| formula | space group | theory | vibrationally corrected equilibrium volume at 300 K (machine learning interatomic potential) [A^3/atom] | lab value |
|---|---|---|---|---|
| lutetium borate (LuBO₃) | C2/c | a learned potential, at 300 K with vibrations, on a structure that the potential relaxed and DFT didn't | 10.46 | LuBO3 (R-3c): volume = 11.31 Å³/atom (diffraction) |
| Na₆Fe₂ClO₈F | Fm3̄m | a learned potential, at 300 K with vibrations, on a structure that the potential relaxed and DFT didn't | 15.58 | - |
| MgB₂S₄ | Imma | a learned potential, at 300 K with vibrations, on a structure that the potential relaxed and DFT didn't | 18.23 | - |
| YPtAsO₆ | P312 | a learned potential, at 300 K with vibrations, on a structure that the potential relaxed and DFT didn't | 11.72 | - |
| Li4ICl3 | Pm-3n | a learned potential, at 300 K with vibrations, on a structure that the potential relaxed and DFT didn't | 21.03 | - |
| YMnAsO₆ | P312 | a learned potential, at 300 K with vibrations, on a structure that the potential relaxed and DFT didn't | 11.13 | - |
| Ba₂SrCr₂MoO₉ | P6₃/mmc | a learned potential, at 300 K with vibrations, on a structure that the potential relaxed and DFT didn't | 12.77 | - |
| LaCo13 | Fm-3c | a learned potential, at 300 K with vibrations, on a structure that the potential relaxed and DFT didn't | 12.82 | volume = 12.99 Å³/atom (diffraction) |
| Li2O2 | C2/m | a learned potential, at 300 K with vibrations, on a structure that the potential relaxed and DFT didn't | 8.99 | Li2O2 (P63/mmc): volume = 8.47 Å³/atom (diffraction) |